In the lab, unstrained MgTiO3 (R-3) shows a volume of 10.26 Å³/atom (diffraction). According to DFT (PBE), geikielite (magnesium titanate) ((0001) biaxial strain, ε = -2%) has a mean atomic volume of 10.2 Å3/atom.
According to PET-OMAD-S (machine-learned potential), TlAl in Cmmm has a mean atomic volume of 23.3 Å3/atom.
According to DFT (PBEsol), CrB-type HfAl has a mean atomic volume of 18.5 Å3/atom.
At the DFT (PBEsol) level, ZrTaGe2Si2 in C2 shows a mean atomic volume of 15.9 Å3/atom.
At the GFN1-xTB (tight binding) level, CdPb₃Te₄ in Pm3̄m shows a mean atomic volume of 29.8 Å3/atom.
According to PBE+D3(BJ), SnReS₂Se₂ in P3m1 ((0001) biaxial strain, ε = +1.5%) has a mean atomic volume of 21.4 Å3/atom.
At the DFT (PBE) level, IrPtSi2 in Pmm2 shows a mean atomic volume of 14.4 Å3/atom.
According to RPBE, SrNi2As2 in I4/mmm has a mean atomic volume of 19.4 Å3/atom.